Simulation summary

## tetragonal Ta5B2P(001) (I4/mcm), terminated by a half-occupied layer of P, with 2 Ta beneath
r²SCAN results
vacuum work function: 4.31 eV

## BaGeTeO6 (P-6c2), Al on Ge's site
r2SCAN with HSE06 band edges results
remark: further charges may be stable
unpaired electron count at charge 0: 1
unpaired electron count at charge -1: 0.00

## zinc-blende ZnTe, Cl-Cl pair (Cl_Te–Cl_Te)
HSE results
remark: the host may rearrange around Cl_Te–Cl_Te(-2)
defect magnetic moment μ in the q = -2 state: 0 μ_B

## MnCrF4 (P21/c), (100) surface, ending in F over Mn, from the bulk band edges
r2SCAN+U results
EA: 2.38 eV

## rhombohedral BaZr(BO3)2 (R-3), Er-for-Ba substitution (Er_Ba)
r2SCAN with HSE06 band edges results
remark: 4f levels left out
(0/+) donor level above the valence band: 4.74 eV
(0/+) donor level below the conduction band: 1.32 eV

## monoclinic Cu3POSe3 (Cm), O vacancy (V_O), in the growth limit that most favours this defect
r2SCAN with HSE06 band edges results
remark: further charges may be stable
formation energy ΔEf with the Fermi level at the center of the bandgap: 0.31 eV

## CsBrF (I4/mmm), (110) surface, ending in CsBrF over CsBrF, from the bulk band edges
HSE results
EA: 2.74 eV

## tetragonal NbRu
r²SCAN results
average volume per atom: 15.8 Å^3/atom
experiment: volume 15.88 Å³/atom (diffraction)

## orthorhombic Ca3AsN, vanadium-for-Ca substitution, multiplicity 4, Wyckoff letter c, fractional position 0.01, 0.25, 0.04
r2SCAN with HSE06 band edges results
unpaired electron count at charge +3: 0.00
unpaired electron count at charge +2: 1
unpaired electron count at charge +1: 2
unpaired electron count at charge 0: 3

## monoclinic RbBSe3 (P2_1/c), I-for-Se substitution (I_Se), reduced coordinates (0.04, 0.69, 0.86), position 4e
r2SCAN+rVV10 with HSE06 band edges results
0–0 transition energy for electron capture starting from charge state 0: 1.13 eV
lattice reorganization energy λ (e⁻ capture, initial q = 0): 0.67 eV
average phonon energy for electron capture in charge state 0: 29 meV
S (Huang–Rhys, lower bound) for e⁻ capture at q = 0: 23.5
classical NMP barrier (e⁻ capture, initial charge state 0): 0.08 eV

## Si, migration of the Mg interstitial, diamond-cubic, 2+ charge state
RPA+ on HSE06's orbitals results
activation energy for 3D migration: 1.06 eV

## ferroelectric orthorhombic HfO2, Mg-for-Hf substitution (Mg_Hf)
HSE results
defect magnetic moment μ in the q = -2 state: 0 μ_B

## Sc2Mo3O12 (Pbcn), interstitial O
r2SCAN with HSE06 band edges results
remark: further charges may be stable
unpaired electron count at charge +2: 0.00
unpaired electron count at charge +1: 1
unpaired electron count at charge 0: 0.00
unpaired electron count at charge -2: 0.00

## angelellite (Fe4O3(AsO4)2), (10-2) surface, O-terminated, with O and O beneath, from the bulk band edges
r2SCAN+U results
EA: 5.02 eV

## monoclinic Si2Se3S (Cm), N-for-S substitution (N_S)
r2SCAN+rVV10 with HSE06 band edges results
remark: further charges may be stable
0–0 transition energy for electron capture starting from charge state 0: 1.63 eV
lattice reorganization energy λ (e⁻ capture, initial q = 0): 0.71 eV
average phonon energy for electron capture in charge state 0: 49 meV
S (Huang–Rhys, lower bound) for e⁻ capture at q = 0: 14.5
classical NMP barrier (e⁻ capture, initial charge state 0): 0.29 eV
Eem (radiative e⁻ capture, initial charge 0): 0.91 eV

## LaScGa2Al2 (P-3m1), (10-10) surface, ending in GaAl over LaSc
r²SCAN results
average surface stress (fxx + fyy)/2 (positive in tension): 1.6 N/m

## cuprorivaite (CaCuSi4O10), neutral Ca vacancy (V_Ca), Ca-rich growth conditions
r²SCAN results
unrelaxed defect formation energy: 10.72 eV
ΔM_tot: -2 μ_B

## o'-P2O5 (Pnma), interstitial Cu (Cu_i)
HSE results
remark: further charges may be stable
(+/2+) double donor level above the valence band: 1.84 eV
(+/2+) double donor level below the conduction band: 5.59 eV
(−/+) transition level above the valence band: 4.96 eV
(−/+) transition level below the conduction band: 2.47 eV

## orthorhombic TiO(SO4)·H2O(001) (P2_12_12_1), O-terminated, with OH beneath, from the bulk band edges
r²SCAN results
EA: 4.75 eV

## orthorhombic Si2(CN2)N2 (Aea2), interstitial Cu (Cu_i)
r2SCAN with HSE06 band edges results
remark: further charges may be stable
zero-phonon line energy E_ZPL for capture of a hole by the defect with charge -1: 3.31 eV
E_rel (h⁺ capture at q = -1): 0.97 eV
⟨ħω⟩ (h⁺ capture, initial q = -1): 114 meV
lower bound on the Huang–Rhys factor S for hole capture in charge state -1: 8.5
classical barrier for nonradiative hole capture in charge state -1: 1.40 eV
emission maximum assuming radiative hole capture by a center of charge -1: 2.33 eV

## NiAlCr4S8 (F-43m), (310) surface, ending in NiCrS2 (out of NiAlCr2S4) over half a plane of Cr2S4, AlCrS2 (out of NiAlCr2S4) and Cr2S4
r²SCAN results
height of occupied surface states above the valence-band maximum (VBM): 0.22 eV
average surface stress (fxx + fyy)/2 (positive in tension): 0.3 N/m

## tetragonal CsTiF4(001) (P4/nmm), terminated by a half-occupied layer of Cs, with Cs beneath, from the bulk band edges
r2SCAN+U results
EA: 0.50 eV

## Ba2LaTaO6 (C2/m), O vacancy, site 8j at 0.04 0.27 0.31
r2SCAN with HSE06 band edges results
remark: further charges may be stable
(+/2+) double donor level above the valence band: 3.69 eV
(+/2+) double donor level below the conduction band: 1.41 eV
(0/+) donor level above the valence band: 4.42 eV
(0/+) donor level below the conduction band: 0.67 eV

## monoclinic Au3SnP7 (P2_1/m), C-for-P substitution (C_P), Wyckoff position 4f (0.17, 0.08, 0.83), growth conditions most favorable for the defect
r2SCAN with HSE06 band edges results
charge-state 0 formation energy (EF at the VB maximum): 1.81 eV
charge-state -1 formation energy (EF at the VB maximum): 1.82 eV

## BaSrAg2 (Amm2), (011) surface, ending in Sr over Ag
r²SCAN results
vacuum work function: 2.44 eV

## monoclinic Cu2HfTe3 (C2/m), neutral Te vacancy (V_Te), Wyckoff 4i, x = 0.42, y = 0, z = 0.64, tellurium-rich growth
r²SCAN results
remark: ends as Cu on Te's site beside a vacancy of Cu
defect formation energy: 2.85 eV

## Gd2Ti0.25Sn1.75O7 (Fd-3m), chemically disordered alloy
r²SCAN results
average magnitude of the local Gd spin moment (atomic spheres): 6.85 μ_B

## ZrO2, migration of the Ga interstitial, monoclinic, 1+ charge state
RPA+ on HSE06's orbitals results
remark: this method missed its lab check
migration energy along the [1 0 1] direction: 2.73 eV

## wurtzite ZnO, Mg-Sn pair (Mg_Zn–Sn_Zn)
HSE results
remark: shallow levels aren't counted
q_max (most positive stable charge): 2 e
lowest stable charge state: 1 e

## orthorhombic WP2(100) (Cmc2_1), terminated by a half-occupied layer of WP2, with WP2 beneath
r²SCAN results
average surface stress (fxx + fyy)/2 (positive in tension): 1.8 N/m

## h-BN, Mg-N pair (Mg_B–N_B)
HSE results
defect magnetic moment μ in the q = +2 state: 1 μ_B
defect magnetic moment μ in the q = +1 state: 0 μ_B
defect magnetic moment μ in the q = 0 state: 1 μ_B
defect magnetic moment μ in the q = -1 state: 0 μ_B

## orthorhombic ScAlTe3(010) (Ama2), Te-terminated, with Te and Al beneath, from the bulk band edges
HSE results
EA: 4.18 eV